Calculated properties

Compound  Space group  System  Functional  Remark  Result  experiment
ScAlO3 perovskite  Pnma  -  DD-RSH-CAM  -  calculated widest gap near the Fermi level 8.499 eV; calculated gap between filled and empty levels 8.499 eV  -
indium gallium aluminum nitride In₂Ga₂Al₃N₇  Cm, #8  germanium incorporated on the aluminum sublattice (site 3 of 3), 1 out of 6  HSE06  -  calculated widest gap near the Fermi level 1.979 eV; calculated gap between filled and empty levels 0.000 eV  -
ordered Ga₀.₆Al₀.₄As  Cm, #8  silicon incorporated on the arsenic sublattice (site 1 of 5), 1 out of 15  HSE06  -  calculated widest gap near the Fermi level 1.489 eV; calculated gap between filled and empty levels 0.000 eV  Ga0.6Al0.4As (alloy, F-43m): band gap = 1.92 eV (film, 296 K, band-edge photoluminescence peak energy, composition by AES)
rock-salt YN  Fm3̄m, #225  chromium incorporated on the yttrium sublattice, 1 out of 16  HSE06  -  calculated widest gap near the Fermi level 1.089 eV; calculated gap between filled and empty levels 1.089 eV; net spin moment of the cell 3 μB; largest spin moment on one atom 2.806 μB  undoped YN (Fm-3m): band gap = 1.5 eV
scandium gallium aluminum nitride Sc₂Ga₂AlN₅  C2/m, #12  oxygen incorporated on the nitrogen sublattice (next to 4 Ga and 2 Sc), 1 out of 15  HSE06  -  calculated widest gap near the Fermi level 2.701 eV; calculated gap between filled and empty levels 0.000 eV  -
ordered Sc₀.₈₇₅Al₀.₁₂₅N  P2/m, #10  -  GW (G0W0@r²SCAN)  -  calculated widest gap near the Fermi level 0.987 eV; calculated gap between filled and empty levels 0.987 eV  -
scandium silver platinum oxide ScAgPtO₄  Imma, #74  neutral silver vacancy defect, supercell of 28 atoms  TASK  -  calculated widest gap near the Fermi level 1.502 eV; calculated gap between filled and empty levels 0.000 eV  -
Cs₆OTe₂  Fm3̄m, #225  arsenic incorporated on the tellurium sublattice, doped with 25% arsenic  PBEsol  doubtful  calculated widest gap near the Fermi level 0.989 eV; calculated gap between filled and empty levels 0.000 eV  -
elpasolite BiNaCs₂Cl₆  -  selenium incorporated on the chlorine sublattice, 1 out of 18  r²SCAN+D4  -  calculated widest gap near the Fermi level 3.309 eV  undoped BiNaCs2Cl6 (Fm-3m): optical gap = 3.42 eV (UV-vis absorption)
B₆P₅As  Cm, #8  -  DSH  -  calculated widest gap near the Fermi level 1.905 eV; calculated gap between filled and empty levels 1.905 eV  -
monoclinic wolframite NbScO₄  -  sodium incorporated on the niobium sublattice, 1 out of 4  HSE06  -  calculated widest gap near the Fermi level 2.134 eV; calculated gap between filled and empty levels 1.497 eV; net spin moment of the cell 4 μB; largest spin moment on one atom 0.834 μB  undoped NbScO4 (monoclinic wolframite-type, P2/c): band gap = 4.8 eV (powder, UV-vis diffuse reflectance)
MnNa₂SiSe₄  P4̄, #81  -  HSE06  -  calculated widest gap near the Fermi level 3.072 eV; calculated gap between filled and empty levels 3.072 eV; largest spin moment on one atom 4.498 μB  -
Ga₃InP₂Sb₂  C2, #5  -  r²SCAN  -  calculated widest gap near the Fermi level 0.853 eV; calculated gap between filled and empty levels 0.853 eV  -
TiS2I2  -  sheet  HSE06  -  calculated widest gap near the Fermi level 1.779 eV; calculated gap between filled and empty levels 1.779 eV  -
BaTi2AlO6  Cm  neutral F interstitial, 30-atom cell  HISS  doubtful  calculated widest gap near the Fermi level 2.677 eV  -
yttrium chromium manganese oxide Y₂CrMnO₆  P2₁/c, #14  -  HSE06  not the ground state  calculated widest gap near the Fermi level 2.286 eV; calculated gap between filled and empty levels 2.286 eV; largest spin moment on one atom 3.465 μB  -